First-principles data

We ran rev-vdW-DF2 on BN (Fmm2) and found that its average volume per atom is 8.9 A^3/atom. Experiment gives BN (F-43m) a volume of 5.91 Å³/atom (diffraction).